Calculated properties

| crystal | space group | system | method | result | lab value |
|---|---|---|---|---|---|
| CrFePt2P2 | P-62m | - | DFT-PBE | crystal density 11.04 g/cm3; avg. NN distance r_NN 2.325 angstrom; cell parameter a 6.293 angstrom; c-axis lattice parameter 7.366 angstrom; average Pt-site bond length (12 nearest neighbors) 2.730 angstrom | - |
| ZrP2S6 | Fdd2 | - | DFT (r2SCAN) | crystal density 2.284 g/cm3; avg. NN distance r_NN 2.080 angstrom; cell parameter a 7.940 angstrom; cell length b 11.53 angstrom; c-axis lattice parameter 21.95 angstrom; average Zr-site bond length (6 nearest neighbors) 2.576 angstrom | - |
| MgCd2HgSe4 | Cm | - | DFT (r2SCAN) | crystal density 5.592 g/cm3; avg. NN distance r_NN 2.620 angstrom; cell parameter a 15.95 angstrom; cell length b 4.326 angstrom; c-axis lattice parameter 7.453 angstrom; β (conventional cell) 117.8 deg | - |
| Cu2Sb | P4/nmm | - | DFT-PBE | crystal density 8.300 g/cm3; avg. NN distance r_NN 2.608 angstrom; cell parameter a 4.033 angstrom; c-axis lattice parameter 6.123 angstrom; first-shell ⟨d⟩ at the Cu site 2.720 angstrom | density = 8.339 g/cm³, a = 4.001, c = 6.104 Å (diffraction) |
| Gd2AsO2 | I4/mmm | - | DFT-PBEsol | crystal density 7.682 g/cm3; avg. NN distance r_NN 2.451 angstrom; cell parameter a 3.776 angstrom; c-axis lattice parameter 12.78 angstrom; average As-site bond length (20 nearest neighbors) 3.577 angstrom | - |
| LiFePO4 | I-4 | - | DFT-PBEsol | crystal density 3.138 g/cm3; avg. NN distance r_NN 1.675 angstrom; cell parameter a 4.309 angstrom; c-axis lattice parameter 8.994 angstrom; shortest interatomic distance involving Fe 1.970 angstrom | LiFePO4 (olivine, Pnma): density = 3.6 g/cm³ (theoretical density) |
| GeSi3O8 | C2 | - | DFT (LDA) | crystal density 2.881 g/cm3; avg. NN distance r_NN 1.623 angstrom; cell parameter a 6.946 angstrom; cell length b 6.934 angstrom; c-axis lattice parameter 6.817 angstrom; β (conventional cell) 90.22 deg | - |
| Al6P5As | Cm | - | DFT-PBE | crystal density 2.469 g/cm3; avg. NN distance r_NN 2.343 angstrom; cell parameter a 13.44 angstrom; cell length b 3.914 angstrom; c-axis lattice parameter 11.20 angstrom; β (conventional cell) 116.6 deg | - |
| Zn4Se3Te | P3m1 | - | DFT-PBEsol | crystal density 5.484 g/cm3; avg. NN distance r_NN 2.461 angstrom; cell parameter a 4.054 angstrom; c-axis lattice parameter 13.32 angstrom; average Zn-site bond length (4 nearest neighbors) 2.489 angstrom | - |
| MnFeCo2Ni4 | P-4m2 | - | DFT-PBE | crystal density 8.536 g/cm3; avg. NN distance r_NN 2.498 angstrom; cell parameter a 3.576 angstrom; c-axis lattice parameter 7.049 angstrom; average Co-site bond length (12 nearest neighbors) 2.517 angstrom | - |
| K2NiF4-type K2CoF4 | - | - | DFT-PBEsol | crystal density 3.360 g/cm3; avg. NN distance r_NN 2.184 angstrom; cell parameter a 4.019 angstrom; c-axis lattice parameter 13.04 angstrom; average Co-site bond length (6 nearest neighbors) 2.018 angstrom | density = 3.22 g/cm³, a = 4.074, c = 13.08 Å (tetragonal) |
| HfZr3S8 | C2/c | - | DFT-PBEsol | crystal density 4.875 g/cm3; avg. NN distance r_NN 2.507 angstrom; cell parameter a 7.723 angstrom; cell length b 25.39 angstrom; c-axis lattice parameter 6.217 angstrom; β (conventional cell) 127.6 deg | - |
| ZrTi2N3 | C2/c | - | DFT (r2SCAN) | crystal density 6.064 g/cm3; avg. NN distance r_NN 2.138 angstrom; cell parameter a 5.354 angstrom; cell length b 9.284 angstrom; c-axis lattice parameter 5.347 angstrom; β (conventional cell) 109.3 deg | - |
| InBN2 | P-6m2 | - | rev-vdW-DF2 | crystal density 5.312 g/cm3; avg. NN distance r_NN 1.901 angstrom; cell parameter a 3.292 angstrom; average In-site bond length (3 nearest neighbors) 1.901 angstrom | - |
| cubic BaTiO3 | - | +0.75% biaxial strain parallel to (110) | DFT-PBEsol | crystal density 6.057 g/cm3; avg. NN distance r_NN 2.160 angstrom; d_min(Ti–first shell) 1.995 angstrom; longest Ti–neighbour distance in the first coordination sphere 2.007 angstrom; ε_⊥ (normal to the (110) plane) -0.425 % | unstrained BaTiO3 (cubic, Pm-3m): density = 6.02 g/cm³ |
| MoTe2 | Pa-3 | - | rev-vdW-DF2 | crystal density 7.670 g/cm3; avg. NN distance r_NN 2.776 angstrom; cell parameter a 6.725 angstrom; shortest interatomic distance involving Mo 2.776 angstrom | MoTe2 (hexagonal, P63/mmc): density = 7.7 g/cm³ (298 K) |
| Eu2STe | P4/mmm | - | DFT-PBE | crystal density 6.338 g/cm3; avg. NN distance r_NN 3.118 angstrom; cell parameter a 4.409 angstrom; c-axis lattice parameter 6.249 angstrom; average Eu-site bond length (6 nearest neighbors) 3.120 angstrom | - |
| Sn2Al | I4/mmm | - | DFT-PBE | crystal density 6.000 g/cm3; avg. NN distance r_NN 3.057 angstrom; cell parameter a 3.456 angstrom; c-axis lattice parameter 12.25 angstrom; average Sn-site bond length (12 nearest neighbors) 3.325 angstrom | - |
| Ni4In | P-6m2 | - | DFT-PBEsol | crystal density 9.210 g/cm3; avg. NN distance r_NN 2.487 angstrom; cell parameter a 2.727 angstrom; c-axis lattice parameter 19.57 angstrom; average Ni-site bond length (12 nearest neighbors) 2.602 angstrom | - |
| BaPTe3 | P2_1/c | - | DFT-PBEsol | crystal density 5.478 g/cm3; avg. NN distance r_NN 2.634 angstrom; cell parameter a 7.805 angstrom; cell length b 8.188 angstrom; c-axis lattice parameter 12.78 angstrom; β (conventional cell) 125.1 deg | - |
| Sr2ZrTiO6 | I4/m | - | DFT-PBEsol | crystal density 5.340 g/cm3; avg. NN distance r_NN 2.099 angstrom; cell parameter a 5.619 angstrom | - |
| PbSnBr4 | C2/m | - | rev-vdW-DF2 | crystal density 5.088 g/cm3; avg. NN distance r_NN 3.023 angstrom; cell parameter a 12.93 angstrom; cell length b 4.381 angstrom; c-axis lattice parameter 7.586 angstrom; β (conventional cell) 101.3 deg | - |
| CuO | P4_2/mmc | - | DFT-PBE | crystal density 5.898 g/cm3; avg. NN distance r_NN 1.958 angstrom; cell parameter a 2.949 angstrom; c-axis lattice parameter 5.151 angstrom; average Cu-site bond length (4 nearest neighbors) 1.958 angstrom | CuO (C2/c): density = 6.43 g/cm³ (specific gravity) |
| ZrOS | P213 | +0.75% biaxial strain in the (001) plane | DFT-PBEsol | crystal density 5.013 g/cm3; avg. NN distance r_NN 2.244 angstrom; d_min(O–first shell) 2.076 angstrom; longest O–neighbour distance in the first coordination sphere 2.082 angstrom; ε_⊥ (normal to the (001) plane) -0.773 % | unstrained ZrOS (cubic, P213): density = 4.87 g/cm³ |